crystal	space group	case	method	remark	result	observed
B₇As₃Sb₄	R3	-3.6% biaxial strain in the (0001) plane, other dimensions held	r2SCAN meta-GGA	-	calculated smallest direct gap 1.907 eV	-
SrRuSn3	I4mm	-	PET-OMat-S (machine-learned potential)	-	elastic tensor component C44 14.69 GPa; Poisson's ratio from the Hill-averaged bulk and shear moduli 0.368; speed of sound (longitudinal, polycrystalline) 3.486 km s⁻¹; polycrystalline transverse sound velocity 1.595 km s⁻¹; Debye temperature from elastic constants 179.1 K	-
Pt3CuNi4	Pmm2	-	GGA-PBEsol	-	bulk elastic modulus 237 GPa	-
lanthanum chromium aluminum oxide LaCr₂AlO₆	R3	-	HSEsol	not the ground state; doubtful	electron band mass 1.39 m0	-
La-Y-Pt-Cu compound La₂Y₂PtCu₃	Pmm2	Pmm2 order with 25% unlike pairs	MACE-MPA-0 (machine-learned potential)	-	atomic volume 23.7 Å³/atom	-
Nb2TaAl	P4/mmm	-	DFT-LDA	-	electronic density of states near the Fermi level (within about 0.2 eV) 0.665 states/eV per atom; average Fermi velocity 3.405 10⁵ m/s	-
HfZr2O	C2	-	CHGNet 0.3.0 (machine-learned potential)	-	atomic volume 17.9 Å³/atom	-
Cs₃RbOBr₂	Immm	-	DFT-LDA	-	calculated smallest direct gap 0.441 eV	-
Ge5SSe2Te2	R-3m	-	MACE-MPA-0 (machine-learned potential)	-	atomic volume 23.8 Å³/atom	-
Mg₃V₂O₈ (magnesium orthovanadate)	Cmce	-	MS-PBEl	-	m_h* (harmonic average over directions) 3.601 m0	-
Mo-Ru-Ni compound Mo₅Ru₃Ni₂	Cm	at 5 GPa	r2SCAN meta-GGA	-	atomic volume 13.7 Å³/atom	-
Sc-Ir-Co compound Sc₆IrCo₅	Cmmm	+4.5% uniaxial strain along [001], other dimensions held	HSE06 hybrid DFT	-	calculated band gap 0.00 eV	-
PbHg₄S₃Se₂	I4mm	-	LAK	-	electronic density of states near the Fermi level (within about 0.2 eV) 0.241 states/eV per atom	-
Ti₄PbC₂Se	P-6m2	-	r2SCAN+SOC	-	electronic density of states near the Fermi level (within about 0.2 eV) 0.451 states/eV per atom	-
rock-salt tantalum carbide	-	-0.8% uniaxial strain along [110]	r2SCAN meta-GGA	-	atomic volume 11.1 Å³/atom	unstrained TaC (Fm-3m): volume 11.04 Å³/atom (diffraction)
HgSiS	P3m1	-	rev-vdW-DF2	-	a 3.310 Å; lattice constant c 7.427 Å; ρ_calc 6.144 g/cm³; average distance from each atom to its closest neighbor 2.654 Å	-